Calculations on corundum-type titanium(III) oxide with PBE yield a cell volume per atom of 10.5 A^3/atom. In the lab, it shows a volume of 10.44 Å³/atom (diffraction).

Calculations on TlNdTe2 (R-3m) (in the unit cell of CsNdTe2) with r2SCAN yield a near-Fermi-level density of states (DOS, window half-width ≈ 0.2 eV) of 1.247 states/eV per atom, an average electron speed at the Fermi level of 1.222 10⁵ m/s, a spin polarization near the Fermi level of 91.31 % and a largest atomic spin magnetic moment of 2.992 μ_B.

Calculations on InGaAsSb (Pmm2) (uniaxial [010] strain of -1.5%) with PET-OMat-S (machine-learned potential) yield a cell volume per atom of 29.6 A^3/atom.

With rSCAN, we obtain for TiNbN2 (P4/mmm) (+1.6% biaxial strain in the (110) plane) a near-Fermi-level density of states (DOS, window half-width ≈ 0.2 eV) of 0.492 states/eV per atom.

Calculations on Ni4AgAuSn2 (R3m) with WC (remark: doubtful: it includes the strain energy of another functional's geometry) yield an E_f of 0.04 eV atom⁻¹.

Calculations on wurtzite ZnO (P63mc) (+1.5% biaxial strain in the (0001) plane) with GW (G₀W₀@PBE) yield a theoretical band gap of 2.04 eV. As measured, unstrained ZnO (P63mc) has a band gap of 3.44 eV (0 K).

With PBEsol, we obtain for In4N2PSb (Cm) a cell volume per atom of 21.8 A^3/atom.

With LDA, we obtain for GeCO4 (C2) (remark: doubtful: it includes the strain energy of another functional's geometry) an E_f of -1.56 eV atom⁻¹.

Calculations on LiSb3O8 (P21/c) (at 3 GPa) with PBEsol yield a cell length a of 5.612 Å, a lattice parameter b of 4.689 Å, a c-axis lattice parameter of 10.30 Å, a theoretical density of 6.172 g/cc, an average nearest-neighbor distance of 1.977 Å and a minimum first-shell distance around Li of 1.991 Å. In experiments on LiSb3O8 (P21/c), a = 5.602 Å (powder, X-ray diffraction, on the paper's own axes).

Calculations on TiGeSi (F222) (ε_biax = -1% in the (001) plane) with PBEsol yield a longest Si bond length in the first coordination shell of 2.788 Å and an ε⊥ (normal to the (001) plane) of 0.392 %.

Calculations on covellite copper(II) sulfide (uniaxial [0001] strain of +1.2%) with r²SCAN+D3(BJ) yield a near-Fermi-level density of states (DOS, window half-width ≈ 0.4 eV) of 0.286 states/eV per atom, an energy relative to the unstrained structure of 1.183 meV/atom and a uniaxial stress (tension positive) of 2.096 GPa.

With PBEsol, we obtain for Ti2TaNbCo8 (R3m) (+4.5% uniaxial strain along [11-20]) (remark: doubtful) an energy relative to the unstrained structure of 22.88 meV/atom.

With r2SCAN, we obtain for ordered SnSe1.25S0.75 (Cm) (+2% biaxial (010) strain at constant perpendicular cell length) an average nearest-neighbor distance of 2.657 Å, a minimum first-shell distance around S of 2.597 Å and a longest S bond length in the first coordination shell of 2.627 Å.

Calculations on Hf9Re4Co (P63/mmc) with PBE yield a net spin moment of 0.00 μB/atom.

With PET-OMat-S (machine-learned potential), we obtain for La4Pb3 (I-43d) a cell volume per atom of 34.9 A^3/atom. In the lab, it shows a volume of 33.81 Å³/atom (diffraction).

Calculations on ordered MgSe0.75Te0.25 (Cm) with SevenNet-0 (machine-learned potential) yield a cell volume per atom of 28.7 A^3/atom.